Simulation summary

## NiMnO2(OH)2 (space group P21/c)
DFT (r2SCAN) results
density: 4.95 g/cm³
energy above competing phases: 26 meV/atom
cohesive energy: 4.45 eV/atom

## Rb2FeI4 (space group P-1, no. 2)
r²SCAN+U results
net moment: 0.00 μB per atom

## Li2BaSb2 (space group I4/mmm)
r²SCAN+rVV10 results
net moment: 0.00 μB per atom

## Au2Al2Sn (space group P63/mmc, no. 194)
DFT (r2SCAN) results
energy of formation: -0.33 eV per atom

## LaPt2Be2 (space group Fddd)
DFT (r2SCAN) results
density: 10.52 g/cm³
cohesive energy: 5.47 eV/atom
states at Fermi level: 0.476 per eV per atom

## CaIrO3 (space group Cmcm)
r²SCAN+rVV10 results
remark: the magnetic order is undecided
largest atomic moment: 0.41 μB
magnetisation: 0.00 T
size of the spin polarisation at Fermi level: 0.0 %
lead of parallel spins over the best other order: -3 meV per magnetic atom
measured: saturation moment per atom = 0.008 μB (polycrystal, 5 K, SQUID magnetometry)

## CaAu2F8 (space group I4/m, no. 87)
DFT (r2SCAN) results
density: 5.72 g/cm³
energy above competing phases: 67 meV/atom
cohesive energy: 3.46 eV/atom

## MgFe2Ge2 (space group I4/mmm, no. 139)
DFT-PBE results
energy of formation: -0.05 eV per atom

## BaGa2Te4 (space group P4/nbm, no. 125)
r²SCAN+rVV10 results
net moment: 0.00 μB per atom

## Ce3Ta2N6 (space group I4/mmm, no. 139)
DFT (r2SCAN) results
volume: 14.6 Å³ per atom

## TmPdGe (space group Pnma)
DFT-PBE results
remark: 4f moments left out
net moment: 0.00 μB per atom

## La2Ir3Si3 (space group I-4m2, no. 119)
DFT-PBE results
shear modulus: 53.1 GPa
Young's modulus: 142 GPa

## LaSb3F12 (space group Cm, no. 8)
r²SCAN+D3 results
density: 5.23 g/cm³
energy above competing phases: 46 meV/atom

## CsSi2BO6 (space group Pm)
hybrid DFT (HSE06) results
theoretical least direct gap: 6.34 eV

## CIPS (CuInP2S6) (space group Cc)
DFT (r2SCAN) results
volume: 22.1 Å³ per atom

## Ag2MnO2 (space group C2/m, no. 12)
hybrid DFT (HSE06) results
net moment: 0.03 μB per atom

## AgYS2 (space group R-3m, no. 166), spin-restricted
r²SCAN+rVV10 results
shear modulus: 20 GPa
Young's modulus: 54 GPa

## As2Cl4 (space group P-1)
r²SCAN+D4 results
volume: 29.5 Å³ per atom

## N2S3Cl2 (space group P21, no. 4)
PBE+D3 results
net moment: 0.00 μB per atom

## BaFePdAs2 (space group I4/mmm, no. 139)
DFT (r2SCAN) results
largest atomic moment: 2.93 μB
magnetisation: 0.00 T
size of the spin polarisation at Fermi level: 0.0 %
lead of parallel spins over the best other order: -261.3 meV per magnetic atom

## TmAsS (space group Pnma, no. 62)
DFT (r2SCAN) results
remark: 4f moments left out
net moment: 0.00 μB per atom

## EuSiF6 (space group P-31c, no. 163)
DFT (r2SCAN) results
density: 4.46 g/cm³
energy above competing phases: 35 meV/atom
cohesive energy: 5.23 eV/atom

## Mn2FeSb (space group Cmcm, no. 63)
DFT (r2SCAN) results
volume: 15.5 Å³ per atom

## Be4SeF6 (space group F-43m, no. 216)
DFT (r2SCAN) results
energy of formation: -2.94 eV per atom